Computed values

We ran r2SCAN on the ZnMoN2 (11-20) surface (P6_3/mmc) (film thickness 4.3 Å) and found that its IP is 4.36 eV.

We ran HSE06 on a Ce_W center in 2H-WTe2 (on 1 of 8 sublattice sites) and found that its theoretical widest band gap in the vicinity of the Fermi level is 0.218 eV and its theoretical electronic gap between occupied and empty levels is 0.000 eV. Experimentally, WTe2 (Pmn21) has a band gap of 0.07 eV (nanostructure, 1 layer, micro-focus laser ARPES at 30-40 K).

We ran r2SCAN+D3(BJ)-ATM on the Cs3TaO4 (1 0 0) surface (I-42m) (film thickness 15.3 Å) and found that its IP is 4.77 eV.

When an Ir_Si center in ZnSiO3 ilmenite (on 1 of 8 sublattice sites) is calculated with PBEsol, the theoretical widest band gap in the vicinity of the Fermi level is 2.063 eV and the theoretical electronic gap between occupied and empty levels is 0.000 eV.

When a neutral H_i center in Mg15Sc (P-6m2) (48-atom supercell) is calculated with HSE12s, the D(E) averaged from about 0.4 eV below to about 0.4 eV above E_F is 0.407 states/eV per atom.

When the SnHg3Se4 (1 1 0) surface (Pmn2_1) (film thickness 11.4 Å) is calculated with PBEsol, the IP is 4.72 eV.

When Rh4Ni (I4/mmm) is calculated with HSE06 (remark: doubtful: it includes the strain energy of another functional's geometry), the formation energy from the elements is 0.06 eV atom⁻¹.

When the CuAsSe (1 0 0) surface (Pnma) (film thickness 5.8 Å) is calculated with HSE06 (remark: doubtful: it includes the strain energy of another functional's geometry), the surface energy is 0.27 J/m2.